First-principles data

formula; symmetry; case; theory; volume [Å³ per atom]; measured
monoclinic In₂Ga₃AlN₆; Cm, No. 8; -; PET-OMat-S (machine-learned potential); 13; -
TiO2; P3121; -; DFT-PBE; 20; TiO2 (P42/mnm): volume 10.41 Å³/atom (diffraction)
TiSi6C7; R3m; +1.5% uniaxial strain along [0001]; PET-OMat-S (machine-learned potential); 11; -
MgGeN2; P3m1; +0.5% biaxial strain in the (0001) plane; DFT-PBEsol; 12; -
tetragonal CdPbS₂; P4/mmm, No. 123; pressurized to 4 GPa; DFT (LDA); 21; -
orthorhombic HfZr₃O₈; Pmm2, No. 25; -; DFT-PBEsol; 11; -
GeSSe; P3m1; +2% uniaxial strain along [11-20]; PBE+D3(BJ); 21; -
monoclinic Ta₅NbN₆; Cm, No. 8; under uniaxial strain of +1% in the [100] direction; DFT-PBEsol; 11; -
tetragonal RhCuAl₂; P4/mmm, No. 123; (001) in-plane biaxial strain of -2%; PET-OMAD-S (machine-learned potential); 13; -
SrRu2As2; I4/mmm; -1% uniaxial strain along [100]; SevenNet-0 (machine-learned potential); 20; -
hexagonal SnGe₃; P6₃mc, No. 186; under uniaxial strain of -3% in the [0001] direction; DFT-PBE; 26; -
cubic double perovskite Sr₂CrReO₆; -; (110) in-plane biaxial strain of +2.4%; SevenNet-0 (machine-learned potential); 13; -
monoclinic Pt₄Zn₃Ga₃; P2/m, No. 10; (001) in-plane biaxial strain of +1.6%; PET-OMAD-S (machine-learned potential); 16; -
wurtzite GaN; P6₃mc, No. 186; (0001) in-plane biaxial strain of -1.5%; PET-OMat-S+D3(BJ) (machine-learned potential); 11; unstrained GaN (P63mc): volume 11.52 Å³/atom (diffraction)
TaNbO5; Pm; -; DFT-PBEsol; 14; -
diamond cubic Sn; -; -; GFN1-xTB (tight binding); 34; volume 34.19 Å³/atom (diffraction)